First-principles data

Q: What does HSEsol give for Cd4SeS3 [P-43m, #215]?
A: The calculated electronic band gap is 1.84 eV.

Experiment gives unstrained CdGeP2 (I-42d) a band gap of 1.8 eV.
Q: What does GLLB-SC give for chalcopyrite CdGeP2 (uniaxial strain ε = +1.5% along [100])?
A: The calculated electronic band gap is 1.51 eV.

Experimentally, unstrained CdGa2O4 (Fd-3m) has a band gap of 3.5 eV (powder, diffuse reflectance).
Q: What does DFT-PBE give for CdGa2O4 [Fd-3m, #227] (with the lattice vectors of ZnGa2O4)?
A: The calculated electronic band gap is 2.14 eV.

Q: What does RPBE give for BaSiO3 [Amm2, #38]?
A: The calculated electronic band gap is 2.69 eV.

As measured, unstrained Tl3SbS3 (R3m) has a band gap of 1.48 eV (direct).
Q: What does GW (G0W0 from PBEsol) give for Tl3SbS3 [R3m, #160] (applied [0001]–[1-100] shear of +6.75%) (remark: doubtful: the k-points may have missed a band edge, or a crossing of bands)?
A: The calculated electronic band gap is 1.62 eV.

Q: What does DFT-PBEsol give for Co2NiSi6 [P-3m1, #164] ((0001) plane strained biaxially by -3.6%, remaining dimensions unchanged)?
A: The calculated electronic band gap is 0.00 eV.

Task: estimate the DFT-PBEsol result for PdNi7Ge7Si [Pm, #6] ((001) plane strained biaxially by +1.6%, remaining dimensions unchanged).
Answer: calculated electronic band gap 0.00 eV

In the lab, unstrained CdS (wurtzite, P63mc) shows a band gap of 2.5 eV (bulk).
Task: estimate the AM05 result for CdS [P63mc] (on the lattice of CdSe).
Answer: calculated electronic band gap 0.97 eV

Q: What does PW91 give for SnSi2 [Imma, #74] (under an applied pressure of 3 GPa)?
A: The calculated electronic band gap is 0.00 eV.

Task: estimate the GFN1-xTB (tight binding) result for SiGe7 [Cm, #8] (under an applied pressure of 1 GPa).
Answer: calculated electronic band gap 0.00 eV

In the lab, Cd0.25Zn0.75S (alloy, P63mc) shows a band gap of 3.2 eV (film, optical absorption).
Task: estimate the HSE06@PBE result for CdZn3S4 [P3m1, #156] (uniaxial strain ε = -1.2% along [1-100]).
Answer: calculated electronic band gap 2.65 eV

Q: What does DFT-PBE give for TlBiSe2 [R-3m] (+2% biaxial strain in the (0001) plane)?
A: The calculated electronic band gap is 0.00 eV.